Computed values

InGaAl2N4 (space group Cm), +1.6% biaxial strain in the (001) plane
functional: PET-OMAD-S+D3(BJ) (machine-learned potential)
cell volume per atom: 11.9 Å³/atom

NbRu2Ir (space group Fm-3m), on the lattice of NbRu2Al
functional: PW91
D(E) averaged from about 0.2 eV below to about 0.2 eV above EF: 1.971 states/eV per atom
mean carrier speed at the Fermi energy: 2.404 10⁵ m/s

Al3In2N8Sc3 (space group Cm, monoclinic), (010) in-plane biaxial strain of +1.5%
functional: PBE
maximum distance from In to its first-shell neighbors: 2.400 Å
strain perpendicular to the (010) plane: -1.298 %

FeMnCuNi (space group Pmmm)
functional: PBE
remark: not the ground state
cell volume per atom: 11.9 Å³/atom

CMo2NTi2 (space group Imm2, orthorhombic)
functional: PBEsol
lattice parameter a: 4.179 Å
unit-cell edge length b: 4.201 Å
unit cell dimension c: 8.367 Å
ρ: 7.091 g/cm³
average nearest-neighbor distance: 2.030 Å
shortest N–neighbor distance in the first coordination shell: 1.989 Å

CoCuRu2 (space group Pmm2, orthorhombic)
functional: PET-OMat-S (machine-learned potential)
remark: without LO-TO splitting
highest-frequency Γ mode without LO–TO splitting: 257 cm-1

Ni3PtSi4 (space group Pm, monoclinic)
functional: revPBE
D(E) averaged from about 0.2 eV below to about 0.2 eV above EF: 0.294 states/eV per atom

HfTi4N5 (space group R-3m), +0.75% uniaxial strain along [11-20]
functional: SevenNet-l3i5 (machine-learned potential)
cell volume per atom: 10.1 Å³/atom

PtS (space group P42/mmc), +3.6% shear strain between [110] and [001]
functional: GW (G₀W₀@PBE)
theoretical VBM–CBM gap: 1.20 eV
observed: unstrained PtS (P42/mmc): band gap 0.64 eV (thermal gap)

CdSeO3 (space group Pnma)
functional: PBEsol
ρ: 6.764 g/cm³
average nearest-neighbor distance: 2.078 Å
lattice parameter a: 5.549 Å
unit-cell edge length b: 7.833 Å
unit cell dimension c: 5.408 Å
average nearest-neighbor distance at the 6-coordinate Se site: 2.045 Å
observed: a = 6.277, b = 8.085, c = 5.294 Å (298 K, diffraction, on the paper's own axes)

1:2 ordered perovskite Ba3MgNb2O9, at 5 GPa
functional: PBEsol
remark: doubtful
directionally averaged hole effective mass (harmonic mean): 1.202 mₑ

Cu4TiS4 (space group I-42m)
functional: PET-OMAD-S+D3(BJ) (machine-learned potential)
cell volume per atom: 16.0 Å³/atom

AgCsO (space group I4/mmm, tetragonal), +0.75% strain applied along the [100] axis
functional: PBEsol
strain energy per atom: 0.111 meV atom⁻¹
axial stress under uniaxial loading (tensile positive): 0.233 GPa

InSb
functional: SCAN
cell volume per atom: 34.3 Å³/atom
observed: volume 33.85 Å³/atom (diffraction)

CuGeH12N2O6 (space group P-1, triclinic)
functional: HSE06
theoretical VBM–CBM gap: 3.94 eV

As6Ca5Ga2 (space group Pbam, orthorhombic), at 2 GPa
functional: MACE-MPA-0 (machine-learned potential)
cell volume per atom: 23.6 Å³/atom
observed: As6Ca5Ga2 (Pbam) at ambient pressure: volume 23.90 Å³/atom (diffraction)

AlInSb2 (space group Pmn21, orthorhombic), (100) in-plane biaxial strain of +1.5%
functional: PBEsol
cell volume per atom: 32.4 Å³/atom

Ba2InTaO6 (space group P4/mmm)
functional: TPSS
formation enthalpy: -2.69 eV/atom

O3Pb2Zn (space group P4/nmm, tetragonal), keeping the ZnSn2O3 lattice
functional: rev-vdW-DF2
average nearest-neighbor distance: 2.197 Å
average nearest-neighbor distance at the 4-coordinate Pb site: 2.304 Å

BiInS2 (space group P-6m2, hexagonal)
functional: rVV10
D(E) averaged from about 0.2 eV below to about 0.2 eV above EF: 0.220 states/eV per atom
mean carrier speed at the Fermi energy: 3.842 10⁵ m/s

Sr2TiSnO6 (space group Fm-3m)
functional: PBEsol
cell volume per atom: 12.6 Å³/atom

C6Si5Sn (space group P3m1, trigonal), at 4.5 GPa
functional: GFN1-xTB (tight binding)
theoretical VBM–CBM gap: 1.96 eV

ZrTiMoN3 (space group P3m1)
functional: MACE-MPA-0 (machine-learned potential)
formation enthalpy: -1.22 eV/atom

GeSc2SeTe3 (space group Imm2, orthorhombic)
functional: PBEsol
ρ: 5.515 g/cm³
average nearest-neighbor distance: 2.796 Å
lattice parameter a: 5.712 Å
unit-cell edge length b: 5.734 Å
unit cell dimension c: 11.48 Å
average nearest-neighbor distance at the 6-coordinate Sc site: 2.850 Å

Al4CaPbSe8 (space group P422, tetragonal)
functional: PET-MAD-S 1.6 (machine-learned potential)
formation enthalpy: -1.17 eV/atom

antiperovskite Co3GaN
functional: PBEsol
net spin moment: 0.47 μB/atom

Cu2GaInO4 (space group P-3m1, trigonal)
functional: PBE
remark: without LO-TO splitting
highest-frequency Γ mode without LO–TO splitting: 692 cm-1

rock-salt BP
functional: GFN1-xTB (tight binding)
cell volume per atom: 10.6 Å³/atom
observed: BP (F-43m): volume 11.77 Å³/atom (diffraction)

InO3Sc (space group P63/mmc, hexagonal), keeping the InGaO3 lattice
functional: LDA
theoretical direct gap Eg,dir: 3.124 eV

HfZrCu2Si4 (space group P4mm), +1% biaxial strain in the (001) plane
functional: PBE
strain perpendicular to the (001) plane: -0.928 %

CGa2S (space group R3m, rhombohedral)
functional: LDA
conduction-band effective mass: 0.31 mₑ

bcc Fe
functional: PBEsol
K0: 224 GPa
observed: bulk modulus 160 GPa (approximate value)